PBEsol+D3 run on β-Sn₃N₄ [P6₃/m], +2% (0001) biaxial strain finished: average volume per atom = 17.4 Å^3/atom
optB88-vdW run on Sr3Ru2O7 [I4/mmm] finished: average DOS within approximately ±0.4 eV of the Fermi level = 0.442 states/eV per atom, spin polarization P close to the Fermi level = -23.45 %, maximum local spin moment = 1.228 Bohr magnetons
r2SCAN run on CdZn9 [Amm2], +1.5% biaxial strain in the (001) plane, other dimensions held finished: computed energy gap = 0.00 eV
PBE run on CaF2-type AuIn₂ finished: average DOS within approximately ±0.2 eV of the Fermi level = 0.350 states/eV per atom, ⟨vF⟩ = 11.67 10⁵ m/s, intraband plasma frequency ωp (isotropic average) = 7.074 eV, mean ρ0 × λ over crystal directions = 11.81 10⁻¹⁶ Ω m²
SCAN run on TlI, isolated sheet finished: computed lowest direct band-gap energy E_dir = 3.038 eV
LDA run on TiF₂Br₂ [Cmmm], +2% biaxial strain in (010), no Poisson relaxation finished: computed lowest direct band-gap energy E_dir = 0.552 eV
PBE run on ordered Hf₀.₅Zr₀.₅NiSn [R3m] finished: average volume per atom = 19.2 Å^3/atom
HSE06@PBE run on WMoS2Se2 [P3m1], +1% biaxial strain in the (0001) plane, other dimensions held finished: computed lowest direct band-gap energy E_dir = 2.014 eV [experiment: WMoS2Se2 (alloy, P63/mmc): optical gap 1.74 eV (nanostructure, UV-Vis absorbance)]